DFT results

crystal  space group  case  functional  result  observed
moschelite (HgI)  I4/mmm  at 2 GPa  rev-vdW-DF2  hole effective mass (harmonic mean over directions) 0.382 m_e  -
LiBaBi  P-6m2  -  GGA-PBEsol  elastic constant C$_{33}$ 58.02 GPa; elastic constant C$_{44}$ 15.34 GPa; VRH Poisson's ratio 0.219; polycrystalline longitudinal sound velocity 3.033 km s⁻¹; polycrystalline transverse sound velocity 1.819 km s⁻¹; θ$_D$ from elastic constants 187.5 K  -
Hf$_3$Sn$_3$N$_8$  P-6  -  r²SCAN  effective mass of electrons 0.32 m_e  -
fcc Ni  -  -  GGA-PBE  atomic volume 10.9 Å³ per atom  volume = 10.94 Å³/atom (293 K, diffraction)